Computed values

## wurtzite ZnS [P63mc], +2% biaxial strain in the (10-10) plane
v2-sregTM results
computed smallest direct gap: 2.216 eV
expt.: unstrained ZnS (2H, P63mc): band gap 3.91 eV (2 K, gap at Gamma)

## NS$_{2}$ [Im$\bar{3}$, no. 204]
rVV10 results
computed smallest direct gap: 0.340 eV

## Be$_{2}$LiNaSb$_{2}$ [P$\bar{3}$m1, no. 164], +3.6% axial strain in the [11$\bar{2}$0] direction
HSE06 results
computed smallest direct gap: 1.834 eV
strain-induced change in total energy: 8.699 meV atom⁻¹
uniaxial stress (tension positive): 3.733 GPa

## In2Si2S3O3 [P1], -2% uniaxial strain along [001]
LDA results
computed smallest direct gap: 1.689 eV

## GaInSTe [P$\bar{3}$m1, no. 164]
HISS+SOC results
computed smallest direct gap: 0.437 eV

## SSe$_{2}$Sr$_{3}$ [P$\bar{3}$m1, no. 164]
GW (G0W0 from HSE06) results
computed smallest direct gap: 4.680 eV

## O$_{3}$SnTi [P2$_{1}$/m, no. 11], fixed PbTiO$_{3}$ cell
PBEsol results
computed smallest direct gap: 2.090 eV

## orthorhombic BaSi$_{2}$ [Pnma, no. 62], -0.8% equibiaxial strain in (010)
GW (G0W0 from r²SCAN) results
computed smallest direct gap: 1.492 eV
expt.: BaSi2 (Pnma): smallest direct gap 1.39 eV (film, 500 nm, 295 K, direct absorption edge from photocurrent spectrum)

## tetragonal scheelite BiO$_{4}$V [I4$_{1}$/a, no. 88], (110) biaxial strain, ε$_{∥}$ = +3%, ε$_{⊥}$ = 0
mBEEF results
computed smallest direct gap: 2.521 eV

## ordered AlAs$_{0.5}$Sb$_{0.5}$ [R3m, no. 160], +1% axial strain in the [11$\bar{2}$0] direction
MGGAC results
computed smallest direct gap: 1.660 eV

## AgI$_{4}$Li$_{2}$Na [I$\bar{4}$2m, no. 121], -1.5% axial strain in the [110] direction
AK13 results
computed smallest direct gap: 5.043 eV

## AgIrS$_{2}$ [R$\bar{3}$m, no. 166]
HSE06 results
computed smallest direct gap: 2.227 eV

## ordered Sc$_{0.5}$Ga$_{0.5}$N [R$\bar{3}$m, no. 166]
GW (G0W0 from HSE06) results
computed smallest direct gap: 4.392 eV

## Zn2SnSiBiAs3 [P1]
r²SCAN+SOC results
remark: doubtful: the gap is so narrow that the bands may be crossed or inverted
computed smallest direct gap: 0.154 eV

## H2InCl5 [P1]
LDA results
computed smallest direct gap: 2.772 eV

## Ag$_{3}$AuSe$_{2}$ [R$\bar{3}$c, no. 167]
ωB97X results
computed smallest direct gap: 5.687 eV
expt.: Ag3AuSe2 (I4132): band gap 0.9 eV (powder, diffuse reflectance)

## MgO$_{3}$Sn [Cmcm, no. 63]
r2SCAN results
computed smallest direct gap: 2.838 eV

## O$_{4}$TeZn [P2/c, no. 13], +1.2% equibiaxial strain in (010)
HSE06 results
computed smallest direct gap: 3.046 eV
strain-induced change in total energy: 2.711 meV atom⁻¹
average of the two in-plane principal stresses (tension taken as positive): 3.202 GPa

## BSe [Fmm2, no. 42]
optPBE-vdW results
computed smallest direct gap: 3.040 eV

## Br$_{4}$Cl$_{2}$Rb$_{2}$Sn [C2/m, no. 12]
HISS results
computed smallest direct gap: 3.179 eV

## AgRbSe [P6$_{3}$/mmc, no. 194], fixed RbAgS cell
evGW@r²SCAN results
computed smallest direct gap: 1.105 eV

## HgMg$_{4}$Te$_{6}$Zn [P3m1, no. 156], fixed Cd$_{4}$HgZnTe$_{6}$ cell
B3LYP results
computed smallest direct gap: 1.534 eV

## Ruddlesden-Popper Sr2TiO4 [I4/mmm], +1% biaxial strain in the (110) plane
HSE06 results
computed smallest direct gap: 3.719 eV
strain-induced change in total energy: 2.072 meV atom⁻¹
average of the two in-plane principal stresses (tension taken as positive): 2.710 GPa

## CdPb$_{3}$Se$_{4}$ [C2/m, no. 12], -0.75% equibiaxial strain in (010)
HSE12 results
computed smallest direct gap: 1.500 eV